DFT results

At the DFT (r2SCAN) level, Ag1 Pd3 Ta6 in Amm2, #38 (remark: doubtful: two programs disagree under PBEsol) shows a lattice constant c of 15.54 Å.
According to DFT (r2SCAN), ordered Mo0.75W0.25N in P-6m2, #187 (ε_[11-20] = -1.6%, uniaxial) has a lattice constant c of 2.870 Å, a ρ of 10.92 g/cm³, an avg. NN distance rNN of 2.155 Å, a shortest W nearest-neighbour distance of 2.159 Å, a largest W–ligand distance in the first coordination shell of 2.173 Å and an avg. transverse strain εT of 0.370 %.
According to hybrid DFT (HSE06), As1 O6 Sb1 Sc2 in R3m, #160 ((10-10) biaxial strain, ε = -0.8%) has a lattice constant c of 15.05 Å, a ρ of 4.362 g/cm³, an avg. NN distance rNN of 1.922 Å, a shortest Sb nearest-neighbour distance of 1.987 Å, a largest Sb–ligand distance in the first coordination shell of 1.987 Å and an ε⊥ (normal to the (10-10) plane) of 0.655 %.
According to rVV10, PtSe2Br6 in P-1 has a lattice constant c of 8.902 Å, a ρ of 4.976 g/cm³ and an avg. NN distance rNN of 2.428 Å.
At the DFT (PBEsol) level, Br2 Cl1 I1 K4 in I-4, #82 (remark: doubtful) shows a lattice constant c of 14.21 Å.
According to DFT (r2SCAN), MgCdSe2 in P-4m2 (+0.75% biaxial strain in the (100) plane) has a lattice constant c of 12.13 Å, a ρ of 4.406 g/cm³, an avg. NN distance rNN of 2.611 Å, a shortest Mg nearest-neighbour distance of 2.581 Å, a largest Mg–ligand distance in the first coordination shell of 2.595 Å and an ε⊥ (normal to the (100) plane) of -0.699 %.
According to DFT (r2SCAN), Fe5NiGa2 in I4/mmm (-2% biaxial strain in the (100) plane) has a lattice constant c of 7.390 Å, a ρ of 8.517 g/cm³, an avg. NN distance rNN of 2.470 Å, a shortest Ni nearest-neighbour distance of 2.470 Å, a largest Ni–ligand distance in the first coordination shell of 2.562 Å and an ε⊥ (normal to the (100) plane) of 1.173 %.
At the DFT (r2SCAN) level, Mg2 Se2 Te3 Zn3 in R3m, #160 (remark: doubtful: two programs disagree under PBEsol) shows a lattice constant c of 52.77 Å.
At the DFT (r2SCAN) level, I1 O5 Sr2 in C2, #5 (remark: doubtful: two programs disagree under PBEsol) shows a lattice constant c of 6.752 Å and an avg. NN distance rNN of 2.041 Å.
According to DFT (PBEsol), ilmenite-type zinc metagermanate (remark: doubtful) has a lattice constant c of 13.85 Å. Measurements on it find a = 4.957, c = 13.86 Å (ilmenite type, high-pressure phase).
According to DFT (r2SCAN), Ag2 F6 Rb1 Rh1 in R-3, #148 ((11-20) biaxial strain, ε = +0.8%) has a lattice constant c of 14.63 Å, a ρ of 5.176 g/cm³, an avg. NN distance rNN of 2.133 Å, a shortest Ag nearest-neighbour distance of 2.333 Å, a largest Ag–ligand distance in the first coordination shell of 2.345 Å and an ε⊥ (normal to the (11-20) plane) of -0.885 %.
According to DFT (r2SCAN), gamma-TiCu in P4/nmm, #129 ((100) biaxial strain, ε = +2.4%) has a lattice constant c of 6.003 Å, a ρ of 6.436 g/cm³, an avg. NN distance rNN of 2.593 Å, a shortest Cu nearest-neighbour distance of 2.545 Å, a largest Cu–ligand distance in the first coordination shell of 2.774 Å and an ε⊥ (normal to the (100) plane) of -2.795 %. When unstrained TiCu (amorphous) is measured, the density is 6.25 g/cm³. When unstrained TiCu (γ, B11, P4/nmm) is measured, a = 3.12, c = 5.9 Å.
At the hybrid DFT (HSE06) level, Bi2O2Se (bismuth oxyselenide) in I4/mmm, #139 ((100) biaxial strain, ε = +1%) shows a lattice constant c of 12.37 Å, a ρ of 9.429 g/cm³, an avg. NN distance rNN of 2.504 Å, a shortest O nearest-neighbour distance of 2.304 Å, a largest O–ligand distance in the first coordination shell of 2.321 Å and an ε⊥ (normal to the (100) plane) of -0.695 %. Experiment gives unstrained Bi2O2Se (tetragonal layered, I4/mmm) a = 3.88, c = 12.16 Å.
According to hybrid DFT (HSE06), Bi1 F6 Ga1 in R-3, #148 ((11-20) biaxial strain, ε = -0.5%) has a lattice constant c of 14.31 Å, a ρ of 5.002 g/cm³, an avg. NN distance rNN of 1.941 Å, a shortest Bi nearest-neighbour distance of 2.264 Å, a largest Bi–ligand distance in the first coordination shell of 2.266 Å and an ε⊥ (normal to the (11-20) plane) of -0.144 %.
According to r²SCAN+rVV10, As2 Ge2 Te5 in P-3m1, #164 ((10-10) biaxial strain, ε = -2.4%) has a lattice constant c of 16.45 Å, a ρ of 6.496 g/cm³, an avg. NN distance rNN of 2.859 Å, a shortest Ge nearest-neighbour distance of 2.898 Å, a largest Ge–ligand distance in the first coordination shell of 2.944 Å and an ε⊥ (normal to the (10-10) plane) of 1.407 %. Experimentally, unstrained As2 Ge2 Te5 (trigonal, P-3m1) has a = 4.084, c = 17.01 Å and a density of 6.3 g/cm³ (X-ray density).
At the hybrid DFT (HSE06) level, rhombohedral bismuth ferrite ((10-10) biaxial strain, ε = -2%) shows a lattice constant c of 13.70 Å, a ρ of 8.440 g/cm³, an avg. NN distance rNN of 1.991 Å, a shortest O nearest-neighbour distance of 1.934 Å, a largest O–ligand distance in the first coordination shell of 2.655 Å and an ε⊥ (normal to the (10-10) plane) of 2.118 %. Experimentally, unstrained BiFeO3 (R3c) has a = 5.578, c = 13.865 Å (powder XRD) and a density of 8.4 g/cm³.
According to DFT (r2SCAN), Ni2Ge (dinickel germanide) in P6_3/mmc, #194 ((11-20) biaxial strain, ε = +1%) has a lattice constant c of 5.082 Å, a ρ of 9.061 g/cm³, an avg. NN distance rNN of 2.375 Å, a shortest Ge nearest-neighbour distance of 2.292 Å, a largest Ge–ligand distance in the first coordination shell of 2.672 Å and an ε⊥ (normal to the (11-20) plane) of -1.076 %. Experimentally, unstrained Ni2Ge (NiAs type, P63/mmc) has a = 3.95, c = 5.04 Å (composition may deviate from nominal).
At the DFT (r2SCAN) level, La1 Os1 Si3 in Fmm2, #42 shows a lattice constant c of 10.00 Å, a ρ of 7.478 g/cm³, an avg. NN distance rNN of 2.522 Å and an average distance from Os to its 5 nearest neighbors of 2.380 Å.
At the hybrid DFT (HSE06) level, CdZn2In2O6 in R3m (-1.5% biaxial strain in the (11-20) plane) shows a lattice constant c of 42.52 Å, a ρ of 6.463 g/cm³, an avg. NN distance rNN of 2.029 Å, a shortest O nearest-neighbour distance of 1.927 Å, a largest O–ligand distance in the first coordination shell of 2.172 Å and an ε⊥ (normal to the (11-20) plane) of 1.698 %.
At the DFT (PBEsol) level, Li2 Ni1 O2 in R-3m, #166 (remark: doubtful) shows a lattice constant c of 19.37 Å.
According to hybrid DFT (HSE06), Cl6 In1 Li2 Na1 in R3, #146 ((10-10) biaxial strain, ε = -2.4%) has a lattice constant c of 17.65 Å, a ρ of 2.778 g/cm³, an avg. NN distance rNN of 2.500 Å, a shortest Na nearest-neighbour distance of 2.675 Å, a largest Na–ligand distance in the first coordination shell of 2.925 Å and an ε⊥ (normal to the (10-10) plane) of 2.163 %.
At the DFT (r2SCAN) level, 2H-YCuO2 ((10-10) biaxial strain, ε = -0.8%) shows a lattice constant c of 11.28 Å, a ρ of 5.037 g/cm³, an avg. NN distance rNN of 1.923 Å, a shortest Y nearest-neighbour distance of 2.271 Å, a largest Y–ligand distance in the first coordination shell of 2.282 Å and an ε⊥ (normal to the (10-10) plane) of 0.677 %. When unstrained YCuO2 (P63/mmc) is measured, a = 3.522, c = 11.42 Å (powder).
According to DFT (r2SCAN), Co2 Hf1 Si2 in I4/mmm, #139 ((100) biaxial strain, ε = +1.5%) has a lattice constant c of 9.698 Å, a ρ of 8.798 g/cm³, an avg. NN distance rNN of 2.353 Å, a shortest Si nearest-neighbour distance of 2.223 Å, a largest Si–ligand distance in the first coordination shell of 2.359 Å and an ε⊥ (normal to the (100) plane) of -1.155 %.
According to hybrid DFT (HSE06), Ag2CdGeS4 in I-42m (-2% uniaxial strain along [100]) has a lattice constant c of 11.87 Å, a ρ of 4.739 g/cm³, an avg. NN distance rNN of 2.355 Å, a shortest S nearest-neighbour distance of 2.232 Å, a largest S–ligand distance in the first coordination shell of 2.563 Å and an avg. transverse strain εT of 0.820 %. Experimentally, unstrained Ag2CdGeS4 (orthorhombic) has a density of 4.827 g/cm³ (calculated from X-ray cell).